First-principles data

According to PET-MAD-S 1.6 (machine-learned potential), B1 TaC has a bulk modulus of 256 GPa. When it is measured, the bulk modulus is 330 GPa (298 K, isothermal). According to TM, Mn$_{2}$RuGa [P4/mmm, tetragonal] (P = 4 GPa) has a net magnetic moment of 0.00 μB/atom. Measurements on Mn2RuGa (C1b, F-43m) find a saturation moment per atom of 0.1 μB (cubic film). According to SevenNet-0 (machine-learned potential), SrMnHgGa$_{2}$ [P4/mmm, tetragonal] has a formation energy of -0.21 eV/atom. At the DFT-HSE06 level, BaRa$_{2}$Al$_{3}$Si$_{3}$H$_{3}$ [R3, rhombohedral] shows a calculated smallest direct gap of 1.648 eV. At the DFT-PBEsol level, Fe$_{5}$Ge [P4/mmm, tetragonal] (remark: doubtful: it relaxed to a cell whose proportions differ from the given one's by over 8%) shows a bulk modulus of 193 GPa. According to DFT-r2SCAN, La$_{3}$Ru$_{2}$Ge$_{3}$ [C2/m, monoclinic] ((010) in-plane biaxial strain of +2%) has a volume of 24.4 Å³/atom. According to DFT-HSE06, ordered Rb2Te0.5S0.5Se2 [Cm, no. 8] has a calculated band gap of 1.79 eV. According to rVV10, C$_{6}$H$_{6}$S$_{4}$ [P2$_{1}$, monoclinic] (remark: doubtful) has a hole mass (harmonic mean over directions) of 3.020 m_e. According to optB88-vdW, Mo$_{2}$Re$_{2}$S$_{5}$Te$_{3}$ [P3m1, trigonal] has a density of states within about 0.4 eV of the Fermi level of 0.447 states/eV per atom. At the DFT-PBEsol level, Zr$_{2}$Ti$_{2}$Ru$_{3}$N$_{7}$ [R3m, rhombohedral] ((0001) in-plane biaxial strain of -1%) shows a volume of 10.0 Å³/atom. According to DFT-PBEsol, La$_{2}$YSnSb [Pmc2$_{1}$, orthorhombic] has a volume of 30.5 Å³/atom. At the PET-MAD-S 1.6 (machine-learned potential) level, LiCa$_{2}$AlSe$_{4}$ [I$\bar{4}$, tetragonal] (remark: without LO-TO splitting) shows a highest zone-center phonon frequency of 351 cm-1. According to r2SCAN+D3(BJ), C$_{20}$H$_{16}$Br$_{2}$ [P$\bar{1}$, triclinic] (+1.6% biaxial strain parallel to (001), zero out-of-plane strain) has an energy relative to the unstrained cell of 0.343 meV/atom and a mean in-plane stress, positive in tension of 0.307 GPa. According to rev-vdW-DF2, Au7Ag2In2 [C2/m] (remark: doubtful: it includes the strain energy of another functional's geometry) has a formation energy of -0.06 eV/atom. According to DFT-PBEsol, Cr5Fe3 [Cmmm] has a net magnetic moment of 0.67 μB/atom. According to DFT-PBEsol, D019 MoIr$_{3}$ ([1$\bar{1}$00] axis strained uniaxially by -1.5%) has a volume of 14.1 Å³/atom. When unstrained MoIr3 (P63/mmc) is measured, the volume is 14.29 Å³/atom (diffraction). At the DFT-r2SCAN level, Ir$_{7}$Hg [Fm$\bar{3}$m, cubic] shows a reflectance at 589 nm of 75.61 %, a refractive index at 589 nm of 2.404, an extinction coefficient at 589 nm of 5.276, a refractive index at 193 nm of 1.186 and an extinction coefficient at 193 nm of 1.819. According to DFT-HSE06, Pb$_{2}$SeTe [Pmn2$_{1}$, orthorhombic] has a calculated band gap of 0.89 eV. When PbSe0.5Te0.5 (alloy, Fm-3m) is measured, the band gap is 0.3 eV (300 K, optical gap). At the DFT-HSE06 level, Ba2PbBr3I3 [P-62m] shows a lattice constant a of 8.614 Å, a lattice constant c of 5.015 Å, a density of 5.680 g/cm³ and a mean distance to the nearest neighbour of 3.345 Å. At the r2SCAN+SOC level, Pb$_{3}$Zn$_{4}$Te$_{7}$ [Cm, monoclinic] (remark: doubtful: it includes the strain energy of another functional's geometry) shows a formation energy of -0.37 eV/atom. At the GW (G0W0@HSE06) level, InB$_{3}$N$_{2}$P$_{2}$ [Pmm2, orthorhombic] ((010) in-plane biaxial strain of +3%) shows a calculated band gap of 0.60 eV. According to DFT-r2SCAN, Cr4CoNiB4 [Pmmm] (-1% biaxial strain in the (100) plane) has a longest distance from Co to its first shell of neighbours of 1.989 Å and a strain normal to the (100) plane of 0.943 %. At the DFT-HSE06 level, MnRu3Ge4 [R3] (remark: doubtful: it includes the strain energy of another functional's geometry) shows a formation energy of -0.34 eV/atom. According to GW (G0W0@HSE06), PN$_{2}$Cl$_{5}$ [P1, triclinic] has a calculated band gap of 7.01 eV.